When CuCrO(PO4) [C2/c] is calculated with r²SCAN+U, the calculated band-gap energy is 1.09 eV. We ran r²SCAN+U on Rb3NiO2(O2)2 [P-1] and found that its calculated band-gap energy is 0.69 eV. We ran HSE06 hybrid DFT on K2NaSb [P63/mmc] and found that its calculated smallest direct band-gap energy Eg,dir is 1.00 eV. When LuAg2Si2 [I4/mmm] is calculated with r2SCAN meta-GGA, the enthalpy of formation is -0.31 eV/atom. We ran r²SCAN+rVV10 on Ti2SnS5 [P2_1/m] and found that its net magnetization is 0.00 μ_B/atom. When ordered K0.5Na2.5Bi [R-3m] is calculated with HSE06 hybrid DFT, the calculated band-gap energy is 0.34 eV. We ran r2SCAN meta-GGA on NiO2 [R-3m] and found that its V/N is 10.3 Å³/atom. We ran DFT (PBE) on ThTi2O6 [C2/c] and found that its net magnetization is 0.00 μ_B/atom. We ran r2SCAN meta-GGA on Mg5Ni3Sb [P1] and found that its width of the energy window containing the central 80% of the filled nickel d-orbital weight is 1.96 eV. When LaScOSe2 [Pnma] is calculated with HSE06 hybrid DFT, the calculated band-gap energy is 1.83 eV. When RaPt2 [Fd-3m] is calculated with r2SCAN meta-GGA, the net magnetization is 0.00 μ_B/atom. We ran DFT (PBE) on La4ScMg3 [Cmmm] and found that its ρ_calc is 4.49 g/cc, its atomization energy per atom is 3.25 eV/atom and its DOS at the Fermi level is 1.34 per eV per atom. We ran r²SCAN+rVV10 on Li3AgGe [R3m] and found that its ρ_calc is 4.40 g/cc, its atomization energy per atom is 2.71 eV/atom and its DOS at the Fermi level is 0.22 per eV per atom. We ran r²SCAN+U on AgFePdF6 [P312] and found that its V/N is 14.4 Å³/atom. We ran r²SCAN+rVV10 on Rb2CrSnCl6 [P-1] and found that its enthalpy of formation is -1.75 eV/atom. In the lab, KCl (Fm-3m) shows a density of 1.984 g/cm³ (single crystal, 293 K) and a cohesive energy of 154.6 kcal/mol. When KCl is calculated with DFT (PBE), the ρ_calc is 1.91 g/cc, the decomposition energy (negative if stable) is -1545 meV per atom and the atomization energy per atom is 3.15 eV/atom. When SrCoN [P42/mmc] is calculated with r²SCAN linear response, mean field, the molecular-field Néel point from a linear-response calculation is 1220 K. We ran r²SCAN+U on CrV2O7 [C2] and found that its enthalpy of formation is -2.17 eV/atom. Experiment gives Cu2GeSe3 (tetragonal) a density of 5.57 g/cm³ (experimental, not X-ray). When Cu2GeSe3 [P1] is calculated with DFT (PBEsol), the ρ_calc is 5.73 g/cc and the DOS at the Fermi level is 0.45 per eV per atom. When CaFe2O4-type NaV2O4 is calculated with r2SCAN meta-GGA, the ρ_calc is 4.50 g/cc, the decomposition energy (negative if stable) is -22 meV per atom, the atomization energy per atom is 5.68 eV/atom and the DOS at the Fermi level is 0.30 per eV per atom. We ran r2SCAN meta-GGA on RhSi3P3 [Cm] and found that its net magnetization is 0.00 μ_B/atom. We ran r²SCAN+rVV10 on BaMgCdAs2 [I-4m2] and found that its ρ_calc is 5.47 g/cc, its decomposition energy (negative if stable) is 40 meV per atom and its atomization energy per atom is 3.24 eV/atom. When (C4H4N2)(I2) [C2/m] is calculated with r²SCAN+D4, the net magnetization is 0.00 μ_B/atom. Experiment gives MnSe (P63mc) a volume of 24.70 Å³/atom (diffraction). We ran r²SCAN+rVV10 on MnSe [P-3m1] and found that its V/N is 23.2 Å³/atom. We ran r2SCAN meta-GGA on ordered RuPSe0.5S0.5 [P2_1] and found that its net magnetization is 0.00 μ_B/atom. When LaTiNbO6 [C2] is calculated with r2SCAN meta-GGA, the V/N is 13.2 Å³/atom. We ran DFT (PBEsol) on CaZrTeO6 [P312] (compare: mixture) and found that its PBEsol equilibrium volume is 13.64 Å³/atom and its E_f (PBEsol) is -2.369 eV/atom. We ran r2SCAN meta-GGA on CeIr3Si2 [Imma] and found that its magnitude of the spin polarization at the Fermi level is 66 %. When ZrBrCl [P2_1/m] is calculated with r²SCAN+rVV10, the ρ_calc is 4.63 g/cc and the atomization energy per atom is 4.67 eV/atom. When Li3CrI4Br2 [C2] is calculated with r²SCAN+rVV10, the V/N is 28.2 Å³/atom. When NiPd2S6 [P21/c] is calculated with HSE06 hybrid DFT, the calculated smallest direct band-gap energy Eg,dir is 1.84 eV. We ran r²SCAN+rVV10 on Na2C6O [P-3m1] and found that its V/N is 12.0 Å³/atom.